Calculated properties

## Pt4S5Te3 (Pm), sheet, 2 layers
LDA results
calculated band-gap energy: 0.00 eV

## CsK₂Cr₃Te₆ (No. 12)
PBEsol+DMFT results
calculated band-gap energy: 0.59 eV

## potassium silver trifluoride (No. 62)
r2SCAN-L results
calculated band-gap energy: 0.00 eV

## dicalcium cuprate (No. 71), (100)-oriented surface, 8.1 Å thick film
HSEsol results
calculated band-gap energy: 0.00 eV
measured: bulk Ca2CuO3 (Immm): band gap = 1.7 eV (electron spectroscopy)

## KInTe2 (I4/mcm)
LDA results
calculated band-gap energy: 0.84 eV

## SrRuRhP2 (I-4m2), (100) surface, 3.9 Å film
HSE06 results
calculated band-gap energy: 0.00 eV

## Mg₃RhAg₂ (No. 123), (110)-oriented surface, 11.2 Å thick film
HSE06 results
calculated band-gap energy: 0.00 eV

## TiTa (P4/mmm), (101) surface, 10.3 Å film
HSE03 results
calculated band-gap energy: 0.00 eV

## Hf₂Ge (No. 140), (101)-oriented surface, 6.1 Å thick film
MS-B86bl results
calculated band-gap energy: 0.00 eV
measured: bulk Hf2Ge (I4/mcm): band gap = 0 eV (metallic, no gap)

## YWN3 (Ama2), (010) surface, 14.5 Å film
HSE06 results
calculated band-gap energy: 2.64 eV

## Pd₈Si₂P (No. 12), (110)-oriented surface, 3.9 Å thick film
HSEsol results
calculated band-gap energy: 0.00 eV

## Ti₄CuAl₃ (No. 160), (112̄0)-oriented surface, 7.1 Å thick film
HSE03 results
calculated band-gap energy: 0.00 eV